Computed values

A two-dimensional crystal of 2H-NbS2 (P63/mmc) (4-layer) was studied in r2SCAN+D3(BJ), where its calculated E_gap equals 0.00 eV. As measured, bulk NbS2 (P63/mmc) has a band gap of 0 eV (a metal, no gap).